Calculated properties

rhombohedral AlLaO₃ [R3̄c], temperature: 300 by r²SCAN -> largest eigenvalue of κ_lat (r2SCAN, phonon BTE, T = 300 K) 11.27 W m-1 K-1, r2SCAN-BTE orientationally averaged lattice thermal conductivity at room temperature in the isotopically pure limit 10.01 W m-1 K-1, four-phonon contribution to the total scattering rate of heat-carrying phonons at room temperature (BTE, r2SCAN) 10.0 %, mean free path above which phonons carry half of the heat at room temperature (Boltzmann transport, r²SCAN) 4.2 nm, BTE-calculated LTC along the a axis at room temperature using r2SCAN 9.37 W m-1 K-1, phonon thermal conductivity along b at room temperature from r²SCAN Boltzmann transport calculations 9.37 W m-1 K-1; vs experiment: thermal conductivity = 9 W/(m K) (295 K)
Zr2ON2 [Ibca] by r²SCAN -> bulk elastic modulus 216 GPa
Nd₂LaCaTe₄ [P4/mmm], (001) slab by r²SCAN -> surface energy γ 0.44 J/m²
LiIn2GaAs2Se2 [P-4m2], (001) surface by r2SCAN+rVV10 -> VBM depth below vacuum 4.46 eV
Ag2MgGeTe4 [I-4], temperature: 900, bands: hse06, carriers: holes, doping: 19 by r2SCAN's bands fitted to HSE06's (with spin-orbit coupling) -> electronic band gap used (HSE06 hybrid functional, spin-orbit effects included) 0.90 eV
Be3SeS2 [Cmc21] by HSE06 -> ΔHf -1.10 eV atom⁻¹
WMoTe4 [P-6m2] by HSE06 -> calculated band gap Eg 1.33 eV
TlTbSe2 [R-3m] by r2SCAN+rVV10 (remark: 4f moments left out) -> net spin moment 0.00 μB per atom
Al₂BeGeN₄ [Pmn2₁], wavelength: 193, thickness: 2000, diameter: 80, bias: 5, gap: HSE06, bands: semilocal by AMSET (on r2SCAN's bands) -> μe in the photodiode 810.8 cm²/Vs, hole mobility in the photodiode 82.9 cm²/Vs
V₂Ti₂BeMgO₈ [P2₁] by r2SCAN+U -> net spin moment 0.00 μB per atom
Na2BeSe2 [P-4m2] by r²SCAN -> volumetric mass density 3.58 g/cm³, formation energy with respect to competing phases 127 meV per atom, crystal binding energy relative to isolated atoms 3.23 eV atom⁻¹
Zn₄CdHf [F4̄3m], spin-unpolarized by r²SCAN -> ΔHf -0.01 eV atom⁻¹
GaIn₃N₄ [Pmn2₁] by r2SCAN+rVV10 -> net spin moment 0.00 μB per atom
LiNiGa [P-3m1], (11-20) surface, no spin by r²SCAN -> work function 4.17 eV
SnLa₂Te [P4/mmm], (110) slab by r²SCAN -> surface energy γ 0.54 J/m²
half-Heusler InLiSi by HSE06 -> calculated smallest direct gap 1.20 eV